How well do first-principles methods describe Be2Te7Cl6 (Pnnm)?

### Volume
| source | value | notes |
|---|---|---|
| r²SCAN+rVV10 | 29.31 Å³/atom | calculated |
| expt. | 29.29 Å³/atom | diffraction |